Calculated properties

wurtzite MgS, biaxially strained by +1.6% in the (0001) plane, cell otherwise fixed
functional: GW (G0W0 from PBE)
theoretical band gap: 4.87 eV

delta-HfN
functional: PBEsol
volume: 11.4 Å³/atom
experiment: volume 11.53 Å³/atom (diffraction)